First-principles data

Ti8CuAgZn2 [I4/mmm]
functional: r2SCAN+D3(BJ)
energy of formation: -0.13 eV/atom

Al3GaO6 [Cm]
functional: DD-r2SCANH
computed band gap: 7.50 eV
expt.: Al3GaO6 (alloy, R-3c): band gap 7.88 eV (film, XPS energy-loss onset)